At the DFT-r2SCAN level, NiAg2Sn2 (space group P-6m2) (fixed NiCu2Sn2 cell) shows a mean NN distance of 2.508 Å and a ⟨dNN⟩ (Ag site, 11-fold coordination) of 2.742 Å.
At the SevenNet-l3i5 (machine-learned potential) level, CsRb2Au3Bi2 (space group R-3m) shows a V/N of 38 A^3/atom.
Measurements on Ru (P63/mmc) find a bulk modulus of 323.4 GPa (hcp, powder, 300 K, XRD compression curve to 151 GPa). At the DFT-PBEsol level, hexagonal close-packed Ru shows a bulk modulus K of 351 GPa.
At the PET-OMat-S (machine-learned potential) level, Ge5SiC2 (space group R3m) shows a lowest optical phonon frequency at Γ (imaginary shown as negative) of 58.68 cm-1.
At the DFT (LDA) level, SnGe2N4 (space group Imma) (remark: doubtful: it includes the strain energy of another functional's geometry) shows a formation energy from the elements of -0.2 eV atom⁻¹.
Measurements on unstrained HfSe3 (P21/m) find a highest zone-centre phonon of 295 cm⁻¹ (298 K, Ag mode, Raman). At the r2SCAN+D3(BJ) level, HfSe3 (space group P21/m) (-0.75% uniaxial strain along [010]) (remark: without LO-TO splitting) shows a maximum zone-center phonon frequency (no LO-TO splitting) of 293 cm-1.
At the r2SCAN+D4+SOC level, Sb3GaP4 (space group P3m1) shows a formation energy from the elements of 0.1 eV atom⁻¹.
At the vdW-DF-cx level, Sr2SI2 (space group R-3m) shows a conduction-band effective mass of 0.70 m_e.
At the DFT-PBEsol level, Ta4SiCN2 (space group Pmm2) shows a formation energy from the elements of -0.5 eV atom⁻¹.
At the optB88-vdW level, Li2MgPbSe3S (space group P1) shows a V/N of 26 A^3/atom.
At the r2SCAN+D4 level, ordered CsIn0.5Ga0.5H2 (space group Amm2) shows a calculated minimum direct energy gap of 1.175 eV.
Measurements on Ge2N2O (phase not stated) find a refractive index of 1.8 (film, GeO2 layer nitrided by long ammonia anneal). At the HSE06+BSE level, Ge2N2O (space group Cmc21) (+2% axial strain in the [010] direction) shows a n(589 nm) with excitonic effects of 2.082.
According to DFT-r2SCAN, YPd2ZnGa2 (space group P-3m1) has a lattice parameter a of 4.261 Å, a c of 6.713 Å, a density ρ of 7.969 g/cm³ and a mean NN distance of 2.630 Å.
According to DFT-PBEsol, RuPtNiSi3 (space group R3m) has a lowest optical phonon frequency at Γ (imaginary shown as negative) of 87.93 cm-1.
According to rVV10, HfVSe4 (space group P2/m) has a formation energy from the elements of -0.9 eV atom⁻¹.
At the HISS level, ordered PbSe0.8Te0.2 (space group R-3m) (external pressure of 8 GPa) shows a V/N of 27 A^3/atom.
According to DFT-r2SCAN, MgHgS2 (space group R3m) has a calculated bandgap of 1.1 eV.
At the r2SCAN+D3(BJ) level, Nb3ReS8 (space group R3m) shows a V/N of 19 A^3/atom.
At the DFT-r2SCAN level, PbSn (space group Pmna) shows a density of electronic states g(E) within roughly 0.2 eV on either side of the Fermi level of 0.174 states/eV per atom.
According to HISS+SOC, VZn2Al (space group P4/mmm) (fixed NbZn2Al cell) (remark: without LO-TO splitting) has a maximum zone-center phonon frequency (no LO-TO splitting) of 286 cm-1.
At the DFT-HSE06 level, SrCdWMoO8 (space group I-4) shows a density ρ of 6.160 g/cm³, a mean NN distance of 1.891 Å, a lattice parameter a of 5.331 Å, a c of 11.53 Å and a ⟨dNN⟩ (Cd site, 8-fold coordination) of 2.484 Å.
According to BEEF-vdW, HfZrMoAu (space group F-43m) has a C44 of 66.07 GPa, a Drude plasma energy ħω_p averaged over directions of 4.755 eV, a ρ0λ averaged over transport directions of 10.02 10⁻¹⁶ Ω m², a νH of 0.344, a longitudinal wave velocity of the polycrystalline aggregate of 4.238 km/s and a vt (polycrystal) of 2.064 km/s.
At the QSGW level, K2CaZrS4 (space group P2/m) shows a calculated minimum direct energy gap of 3.072 eV.
According to SG4, ordered Hf0.5Ti0.5C (space group Pmmn) has a formation energy from the elements of -0.9 eV atom⁻¹.